First-principles data

At the DFT-r2SCAN level, MgCd3S2Se2 in R3m shows a computed smallest direct gap of 1.421 eV. According to DFT-HSE06, IrBO$_3$ in R$\bar{3}$c has a computed smallest direct gap of 3.609 eV. At the DFT-HSE06 level, Al$_7$P$_2$As$_4$Sb in R3m (under 4 GPa) shows a computed smallest direct gap of 1.597 eV. At the DFT-HSE06 level, CsRbAg2SSe in Amm2 shows a computed smallest direct gap of 2.667 eV. According to DFT-r2SCAN, Ga$_4$Al$_2$P$_3$As$_3$ in Pm (+2.4% strain applied along the [100] axis) has a computed smallest direct gap of 1.553 eV. According to rVV10, C6H8N10O10 in P-1 (at 3 GPa) has a computed smallest direct gap of 2.029 eV. At the TASK level, CdZn$_4$Se$_5$ in I$\bar{4}$m2 (in the unit cell of PbZn$_4$Se$_5$) shows a computed smallest direct gap of 2.216 eV. Measurements on Cd0.2Zn0.8Se (alloy, zincblende, F-43m) find a band gap of 2.37 eV (film, 300 K, spectroscopic ellipsometry). According to DFT-HSE06, magnesium orthogermanate in I$\bar{4}$2d has a computed smallest direct gap of 5.168 eV. Experimentally, Mg2GeO4 (spinel, Fd-3m) has an optical gap of 5.1 eV (film, spectroscopic ellipsometry). At the optB86b-vdW level, carbon dioxide in Cmce (under 2 GPa) shows a computed smallest direct gap of 7.312 eV. According to DFT-r2SCAN, lead(II) oxide in Amm2 has a computed smallest direct gap of 2.021 eV. In experiments on PbO (P4/nmm), the smallest direct gap is 2.84 eV (300 K, optical absorption). According to BEEF-vdW, β-MgMoO4 in C2/m has a computed smallest direct gap of 3.915 eV. Experiment gives it a band gap of 4.97 eV (single crystal, optical absorption edge). According to HSE06+D3(BJ), HgTeSe$_2$ in C2/m has a computed smallest direct gap of 1.102 eV. At the DFT-HSE06 level, Al$_5$BNP$_3$As$_2$ in Pm (ε$_{biax}$ = +2% in the (100) plane) shows a computed smallest direct gap of 0.755 eV, an energy relative to the unstrained cell of 8.600 meV/atom and a mean in-plane stress, positive in tension of 3.841 GPa. According to HSE06+D3, 1T-platinum disulfide ([1$\bar{1}$00]–[0001] shear strain: +1.12%) has a computed smallest direct gap of 1.672 eV, an energy relative to the unstrained cell of 0.155 meV/atom and a shear stress of 0.242 GPa. According to DFT-HSE06, In$_6$TaVO$_8$ in Pmm2 (biaxially strained by +1.6% in the (001) plane, cell otherwise fixed) has a computed smallest direct gap of 2.432 eV, an energy relative to the unstrained cell of 1.822 meV/atom and a mean in-plane stress, positive in tension of 1.173 GPa. According to M06-2X, Cd$_6$STe$_5$ in P3m1 has a computed smallest direct gap of 3.463 eV and a median energy of the optical transitions of 7.585 eV. At the GW (G0W0 from HSE06) level, C$_4$H$_{11}$NO$_2$S in Pmn2$_1$ ([100]–[001] shear strain: +3.38%) shows a computed smallest direct gap of 9.852 eV. According to HSEsol, SrCa$_3$Po$_4$ in Pm$\bar{3}$m (ε$_{biax}$ = +1.5% in the (110) plane) has a computed smallest direct gap of 2.055 eV and a median energy of the optical transitions of 4.997 eV. According to DSH+SOC, LuNbO4 in I41/a (on the lattice of LuBiO4) has a computed smallest direct gap of 6.751 eV. At the GW (G0W0 from PBE) level, Zn$_2$SSe in P3m1 shows a computed smallest direct gap of 2.673 eV. According to evGW@r2SCAN, InGaF6 in R-3 has a computed smallest direct gap of 10.04 eV. According to LAK, Hf$_3$ZrO$_8$ in R$\bar{3}$m has a computed smallest direct gap of 4.347 eV. According to HSE06+D3(BJ), C$_6$H$_5$N$_3$OTe in P2$_1$ (under 6 GPa) has a computed smallest direct gap of 2.323 eV. At the ωB97X level, C4H10Cl2N10Zn in C2/c shows a computed smallest direct gap of 10.62 eV. At the AM05 level, Pb$_3$Ti$_2$SnO$_9$ in Cm shows a computed smallest direct gap of 2.657 eV. At the DFT-HSE06 level, Pb7SnS6Se2 in P2/m (+3% biaxial strain in the (100) plane, other dimensions held) shows a computed smallest direct gap of 0.746 eV, an energy relative to the unstrained cell of 18.78 meV/atom and a mean in-plane stress, positive in tension of 3.485 GPa. At the TASK level, NaHCl$_2$ in Pnnm (+1.5% strain applied along the [010] axis) shows a computed smallest direct gap of 8.954 eV. According to DFT-HSE06, lithium gallium nitride in Ia$\bar{3}$ (ε$_{biax}$ = -3% in the (110) plane) has a computed smallest direct gap of 3.673 eV and a hole mass (harmonic mean over directions) of 0.714 m_e. In experiments on unstrained Li3GaN2 (Ia-3), the optical gap is 4.15 eV (optical absorbance). According to DFT (LDA), MgGa$_2$HfO$_6$ in R3 has a computed smallest direct gap of 3.635 eV. According to revPBE0, ZnInAlTe$_4$ in I$\bar{4}$ has a computed smallest direct gap of 2.567 eV. According to DSH, high tridymite (silica) ([1$\bar{1}$00]–[0001] shear strain: +3.6%) has a computed smallest direct gap of 10.54 eV. Experiment gives unstrained SiO2 (P42/mnm) an optical gap of 8.75 eV (single crystal, 290 K, optical absorption threshold). According to LDA (VWN), ScBiS3 in R3c (+2% biaxial strain in the (0001) plane) has a computed smallest direct gap of 1.621 eV.